DFT results

- rock-salt CaO (Fm-3m): DFT-LDA isotropic modulus of rigidity 87.1 GPa, Young's modulus (isotropic average) 213 GPa, isotropic Poisson ratio ν 0.224, C$_{11}$ 261 GPa, C$_{12}$ 63.0 GPa, C$_{13}$ 63.0 GPa; vs experiment: shear modulus = 81 GPa, Young's modulus = 200 GPa (ceramic), Poisson's ratio = 0.21 (300 K, isotropic average from elastic moduli), C11 = 220.5 GPa (lime, single crystal, 298 K), C12 = 57.7 GPa (lime, single crystal, 298 K)
- Pd$_{3}$P$_{2}$S$_{8}$ (No. 164), on the r2SCAN+rVV10 structure: G0W0 from HSE06 calculated smallest valence-to-conduction band separation at the same k-point 3.27 eV
- M'-TaYO$_{4}$ (No. 13): HSEsol a-axis length 5.081 Å, lattice parameter b 5.397 Å, cell parameter along the c axis 5.258 Å, unit-cell angle β 96.59 °; vs experiment: a = 5.109, c = 5.296 Å (powder, synchrotron X-ray diffraction, on the paper's own axes)
- monoclinic Ga$_{2}$S$_{3}$: r2SCAN0 highest phonon frequency as q → 0 including the nonanalytic term 450 cm⁻¹; vs experiment: Ga2S3 (γ, F-43m): zone-centre LO phonon = 10.8 THz (298 K, infrared reflectivity)
- zinc-blende GaP (F-43m), on the r2SCAN structure: RPA bulk modulus K 92 GPa; vs experiment: bulk modulus = 88.8 GPa (single crystal, 300 K, from single-crystal elastic constants)
- Li2SiO3 (Cmc21): r2SCAN meta-GGA cohesive energy E$_{coh}$ 5.46 eV per atom
- D022 TaAl3 (I4/mmm): r2SCAN+D3 a-axis length 3.817 Å, cell parameter along the c axis 8.460 Å; vs experiment: a = 3.842, c = 8.553 Å (diffraction)
- CrF$_{3}$ (No. 167): r2SCAN meta-GGA site-resolved spin magnetic moment of Cr 2.37 μB; vs experiment: ordered moment = 3 μB (for Cr, 4.2 K)